First-principles data

Task: estimate the GGA-PBEsol result for the scandium gold tin sulfide ScAuSnS3 (No. 63).
Answer: formation energy -0.98 eV per atom

Q: What does r²SCAN give for ordered In0.25Al0.5Ga0.25Sb0.75As0.25 (No. 6) (biaxially strained by +2% in the (001) plane, cell otherwise fixed)?
A: The energy relative to the unstrained cell is 8.963 meV/atom and the mean in-plane stress, positive in tension is 2.385 GPa.

Q: What does r²SCAN+rVV10 give for CoAsS3 (No. 12)?
A: The calculated band gap is 0.00 eV.

Q: What does PBEsol+DMFT give for the iron aluminum silicide Fe3Al2Si (No. 164) (-1% (0001) biaxial strain)?
A: The calculated band gap is 0.00 eV.

Q: What does HSE06+D3(BJ) give for SO2 (No. 136) (remark: doubtful: it includes the strain energy of another functional's geometry)?
A: The energy relative to the Aea2 structure is 1347 meV/atom.

Task: estimate the r²SCAN result for the magnesium indium tin antimonide MgInSnSb (No. 99).
Answer: volume 25.8 Å³ per atom

Task: estimate the PET-OMat-S (machine-learned potential) result for CdZr2Mo intermetallic (No. 123).
Answer: lowest optical phonon at the zone centre (negative if imaginary) 89.26 cm⁻¹

When unstrained Se (P3121) is measured, the volume is 27.26 Å³/atom (diffraction).
Task: estimate the vdW-DF2 result for trigonal Se (No. 152) (+4.5% uniaxial strain parallel to [11-20]).
Answer: volume 31.8 Å³ per atom

Task: estimate the HSE06+D3(BJ) result for Sn2CdO3 (Pmn21).
Answer: calculated band gap 1.38 eV

Q: What does optB88-vdW give for the hafnium tungsten titanium silicide HfWTi2Si4 (No. 25)?
A: The calculated band gap is 0.00 eV.

Q: What does revTPSS give for Na2SrMnP2O8 (No. 164)?
A: The net magnetic moment is 0.36 μB per atom.

Q: What does r²SCAN give for Mg2GdLi intermetallic (No. 139)?
A: The calculated band gap is 0.00 eV.

Q: What does r²SCAN+D3(BJ) give for NbOBrI2 (No. 12) (+0.5% (010) biaxial strain)?
A: The longest distance from Nb to its first shell of neighbours is 1.928 Å and the strain normal to the (010) plane is -0.029 %.

Q: What does DD-r²SCANH give for C10H10Cl4N2Pt (No. 12)?
A: The calculated band gap is 3.18 eV.

Task: estimate the PET-OMat-S (machine-learned potential) result for ordered Hg0.75Zn0.25Se0.5Te0.5 (No. 160).
Answer: elastic constant C44 12.91 GPa, Poisson's ratio (Hill average) 0.332, longitudinal speed of sound in a polycrystal 2.884 km/s, transverse speed of sound in a polycrystal 1.447 km/s and elastic Debye temperature 152.2 K

Task: estimate the r²SCAN result for ordered Sr0.5Ca0.5AuGa (No. 164) (-2% uniaxial strain parallel to [0001]).
Answer: mean transverse strain 0.501 %

Q: What does GGA-PBEsol give for CdAl4Sb4Se (No. 160) (-2.4% uniaxial strain parallel to [11-20])?
A: The calculated band gap is 0.59 eV.

Q: What does WC give for Ti2Fe3Al intermetallic (No. 123) (+3% [001] uniaxial strain, lateral dimensions fixed)?
A: The density of states within about 0.2 eV of the Fermi level is 0.990 states/eV per atom, the energy relative to the unstrained cell is 11.41 meV/atom and the uniaxial stress, positive in tension is 9.912 GPa.

Q: What does r²SCAN give for MgPd4Zn2Ga intermetallic (No. 65)?
A: The volume is 14.4 Å³ per atom.

Task: estimate the GGA-PBEsol result for Nb6MoRu (Pmmm).
Answer: density of states within about 0.4 eV of the Fermi level 0.734 states/eV per atom and energy relative to the I4/mmm order 1.669 meV/atom

Q: What does r²SCAN+D4 give for C2HgN2Te2 (No. 12)?
A: The formation energy is 0.44 eV per atom.

In the lab, K3Nb2S11 (C2/c) shows a volume of 26.06 Å³/atom (diffraction).
Q: What does PET-OMAD-S (machine-learned potential) give for the potassium niobium sulfide K3Nb2S11 (No. 15)?
A: The volume is 25.8 Å³ per atom.

When GaP0.2As0.8 (alloy, F-43m) is measured, the band gap is 1.67 eV (polycrystal, 1e+17 carriers per cm³, 300 K, direct, electroreflectance).
Task: estimate the HSE06@PBE result for ordered GaP0.2As0.8 (No. 44).
Answer: calculated smallest direct gap 1.496 eV

Q: What does MACE-MPA-0 (machine-learned potential) give for VMoPtNi intermetallic (No. 47)?
A: The lowest optical phonon at the zone centre (negative if imaginary) is 111.0 cm⁻¹.